According to r2SCAN+D3(BJ), the CdCu2GeSSe3 (010) surface (Cm, #8) (8.0 Å thin film) has an EA of 4.17 eV.

According to DFT-PBEsol, PdIn (Pm-3m) has a mean density of states in a window of roughly ±0.4 eV centred on E_F of 0.350 states/eV per atom.

When undoped Al2SiO5 (Pnma) is measured, the band gap is 9.1 eV (single crystal, XPS valence edge plus core-level electron energy loss onset). At the DFT-HSE06 level, the point defect Bi_Si in sillimanite (Al2SiO5) (Pnma, #62) (1-in-4 replacement) shows a calculated max. energy gap near E_F of 3.101 eV, a calculated energy separation between the highest filled and lowest empty states of 1.577 eV, a M_tot per cell of 1 μB and a maximum local spin moment of 0.377 μB.

At the DFT (LDA) level, the point defect C_i (q = 0) in Sc5SbTe4 (I4/m, #87) (supercell of 30 atoms) shows a mean density of states in a window of roughly ±0.4 eV centred on E_F of 0.610 states/eV per atom.

At the sX-LDA level, Ir6Zr2B (Fm-3m, #225) shows a mean density of states in a window of roughly ±0.4 eV centred on E_F of 0.384 states/eV per atom.

At the DFT-HSE06 level, the (10-10) surface of TiMoSi (P-62m) (17.8 Å film) shows an E_vac − E_F of 4.31 eV.

According to N12, the point defect V_F (q = 0) in CrLi2O2F (P-3m1, #164) (supercell of 24 atoms) (remark: not the ground state) has a M_tot per cell of 11 μB and a maximum local spin moment of 2.603 μB.

At the r2SCAN+SOC level, the ZrPo (10-10) surface (P63/mmc, #194) (13.0 Å thin film) shows a mean density of states in a window of roughly ±0.2 eV centred on E_F of 0.332 states/eV per atom.

According to DFT-r2SCAN, the Sr4Ba3 (101) surface (I4/mmm, #139) (14.2 Å thin film) has an E_vac − E_F of 2.45 eV.

At the PET-OMAD-S+D3(BJ) (machine-learned potential) level, SnAg2S2Te (Cmc21, #36) shows a K_0 of 56 GPa.

At the DFT-r2SCAN level, the (010) surface of MnCr2WO8 (Cmmm) (9.6 Å film) (remark: not the ground state) shows a surface energy of 0.67 J/m^2.

According to DFT (LDA), the point defect Si_Ga in Ga2ZrSc2 (P4/mbm, #127) (1-in-12 replacement) (remark: doubtful: it includes the strain energy of another functional's geometry) has a substitution energy of -0.49 eV.

According to PET-OMAD-S+D3(BJ) (machine-learned potential), Ta2Te8ICl (P1, #1) has a G_VRH of 15.77 GPa, an E_VRH of 41.36 GPa, a highest Γ-point phonon frequency of the simulation cell of 213.6 cm-1, an excess enthalpy over a mechanical mixture of P-1 TaTe4I and P-1 TaTe4Cl of 5.016 meV per atom and a Voigt-Reuss-Hill Poisson ratio ν_VRH of 0.311.

According to AM05, Sc4P3Te (P63/mmc, #194) has a mean density of states in a window of roughly ±0.4 eV centred on E_F of 0.255 states/eV per atom.

According to DFT (LDA), Ta4W3 (R-3m) has a mean density of states in a window of roughly ±0.4 eV centred on E_F of 0.840 states/eV per atom.

According to DFT-PBEsol, the (110) surface of MgO2 (Pa-3) (5.1 Å film) has an EA of 2.73 eV.

According to SG4, a neutral N vacancy (next to 2 Al, 2 In and 2 Sc) in Sc4In2AlN7 (C2/m) (42-atom cell, from the pure elements) has an E_f of 2.24 eV.

At the DFT-HSE06 level, the point defect P_Se (3-fold site) in MnTi4Se8 (R-3m, #166) (1-in-16 replacement) shows a M_tot per cell of 10.68 μB and a maximum local spin moment of 4.419 μB.

At the DFT-r2SCAN level, the point defect W_Ti (q = 0) in AlWTiC (P-6m2, #187) (32-atom cell, μ_i = μ_i(pure element)) shows an E_f of 1.55 eV.

At the DFT-HSE06 level, the point defect Sb_Te in a sheet of WSTe (1-in-12 replacement) (remark: doubtful: the cells may be in different spin or electronic states, so their differences needn't come from the stated change) shows a calculated max. energy gap near E_F of 1.323 eV and a calculated energy separation between the highest filled and lowest empty states of 0.000 eV.

According to DFT-HSE06, the SnTa2Se4 (100) surface (Imm2, #44) (8.5 Å thin film) (remark: doubtful: it includes the strain energy of another functional's geometry) has a surface energy of 0.87 J/m^2.

According to TASK, the IrYCa (110) surface (F-43m, #216) (7.1 Å thin film) has a calculated energy gap of 0.20 eV.

According to MS2, the orthorhombic SnMgN2 (100) surface (14.8 Å thin film) has an E_vac − E_VBM of 4.77 eV.

According to DFT-r2SCAN, a thin film exposing the (101) face of CoFe4Si (thickness ≈ 11 Å, indices referred to the ordered cell, Ni substituted for the outermost Fe) has a mean density of states in a window of roughly ±0.2 eV centred on E_F of 0.551 states/eV per atom, a spin polarization near the Fermi level of -37.94 % and a maximum local spin moment of 2.962 μB.